Computed values

[PBE] Ta5Ge3 [Fmmm], Ga_{Ge} defect (9-fold site), 1/12 substitution: a = 9.431 angstrom, b = 9.428 angstrom, c-axis lattice parameter = 12.10 angstrom, average of the 9 shortest interatomic distances from the doping site = 2.664 angstrom, per-atom volume change ΔV/V0 = 0.024 %
[PBEsol] Ga4AlP5 [I-4m2]: reciprocal of the direction-averaged inverse hole effective mass = 0.235 mₑ, GH = 51.46 GPa, modulus of elasticity (Hill average) = 128.6 GPa, stiffness matrix element C11 = 163.0 GPa, stiffness matrix element C12 = 31.39 GPa
[PBE0@PBE] cubic zinc sulphide, (110)-oriented surface, thickness t = 3.8 Å: calculated VBM–CBM gap = 4.8 eV; vs observed: bulk ZnS (sphalerite, F-43m): band gap = 3.6 eV
[PBE] Zr4C3N [Pm-3m]: DOS within ~0.4 eV of EF = 0.203 states/eV per atom, enthalpy of mixing ΔH_mix from the Fm-3m end members ZrN and ZrC = -42.94 meV per atom
[HSE06@PBE] ordered GaP0.8As0.2 [I-4], Sb_{As} defect, 1/4 substitution: calculated maximum gap around the Fermi energy = 1.980 eV, calculated HOMO-LUMO gap = 1.980 eV; vs observed: undoped GaP0.8As0.2 (alloy, F-43m): band gap = 2.2 eV (300 K)
[MS2] NbTaLi2O6 [R-3] (remark: doubtful): reciprocal of the direction-averaged inverse hole effective mass = 1.786 mₑ
[r2SCAN] CSi7 [Amm2], O_{i}⁰ defect, C-rich limit, 32-atom supercell: ΔEf = -3.2 eV
[LDA] BCT-zinc(II) oxide, (100)-oriented surface, thickness t = 11.1 Å: conduction band minimum below the vacuum level = 4.9 eV; vs observed: ZnO (P63mc): electron affinity = 4.17 eV
[SCAN] spinel GeFe2O4: DOS within ~0.4 eV of EF = 0.336 states/eV per atom, spin polarisation of the electronic states near the Fermi level = -97.29 %, largest atomic spin magnetic moment = 3.637 μB; vs observed: ordered moment = 4.05 μB (for Fe, the largest amplitude of a modulated moment, at 1.8 K, by neutron diffraction, on a powder)
[PBE0] Rb2MnS2 [Ibam], neutral S vacancy, 30-atom cell (remark: not the ground state): calculated maximum gap around the Fermi energy = 2.266 eV, calculated HOMO-LUMO gap = 2.266 eV, net μ_spin per cell = 30 μB, largest atomic spin magnetic moment = 4.341 μB
[r2SCAN] ordered Cs0.75K0.25F [Pm-3m]: formation enthalpy = -2.8 eV per atom
[AM05] Hg3Li [P63/mmc], Ag_{Li} defect, +1.2% (0001) epitaxial strain, dopant fraction 1/6 (remark: doubtful: it includes the strain energy of another functional's geometry): energy of substitution = 1.0 eV